| Compound | Symmetry | Method | Atomic volume [Å3/atom] | measured |
|---|---|---|---|---|
| C2H5Li2NO6S | Pna21, no. 33 | r2SCAN+rVV10 | 9 | volume = 9.25 Å³/atom (293 K, diffraction) |